Calculated properties

Formula; Space group; Method; Computed Eg [eV]; experimental value
SnMnCs2S4; #70; hybrid DFT (HSE06); 3.16; -
half-Heusler CoZrAs; -; hybrid DFT (HSE06); 1.85; -
Ag3AsF6I2; #12; hybrid DFT (HSE06); 2.82; -
Y5P4Se; #12; DFT (r2SCAN); 0.00; -
CrTl2LiF6; #225; hybrid DFT (HSE06); 4.48; -
Sr2NiMoO6; I4/m; hybrid DFT (HSE06); 3.45; Sr2NiMoO6 (I4/m): band gap 2.1 eV (nanostructure, optical absorption)
Ga5Ta2; #127; DFT (r2SCAN); 0.00; -
CaMnGe; P4/nmm; hybrid DFT (HSE06); 0.56; -
hollandite Ru4KO8; -; hybrid DFT (HSE06); 0.00; -
Ba4Mn3ZrO12; R-3m; hybrid DFT (HSE06); 3.90; -
juangodoyite Na2CuC2O6; -; hybrid DFT (HSE06); 3.74; -
MnLi6S4; #137; hybrid DFT (HSE06); 3.87; -
SrCa2Zn2; Cmmm; DFT (r2SCAN); 0.00; -
SnAgGeTe3; #11; r²SCAN+rVV10; 0.00; -
orthorhombic strontium tin oxide; #62; hybrid DFT (HSE06); 3.54; band gap 4.27 eV (orthorhombic perovskite, indirect)
Pt16La7; #121; DFT (r2SCAN); 0.00; -
Th(AsO4)F; C2/m; DFT (r2SCAN); 5.18; -
CsVS2O8; #148; hybrid DFT (HSE06); 3.28; -
CuRh4La2Sb3; #115; DFT (r2SCAN); 0.00; -
Co6CaAs4; #187; DFT (r2SCAN); 0.00; -
B-type yttrium sesquioxide; -; GW (G₀W₀@r²SCAN); 6.25; Y2O3 (Ia-3): band gap 5.6 eV (approximate value)
MgYbRb2Sb2; #115; hybrid DFT (HSE06); 1.56; -
Li2UNpN4; I-4m2; hybrid DFT (HSE06); 2.01; -
RuU3Rb2O12; #166; DFT (r2SCAN); 0.49; -
Sr4AuBi2; R-3m; r²SCAN+rVV10; 0.00; -
C6H12N2O3; #2; hybrid DFT (HSE06); 6.12; -
Na8GeO6; #185; hybrid DFT (HSE06); 3.14; -
UCoKSe3; #63; hybrid DFT (HSE06); 1.72; -
C12H8Ca2O6; #14; hybrid DFT (HSE06); 3.46; -
Fr2NaMnAs2; Ibam; hybrid DFT (HSE06); 0.00; -
AlBiO3; #148; hybrid DFT (HSE06); 4.07; -
CuPdRhFe; #216; hybrid DFT (HSE06); 0.00; -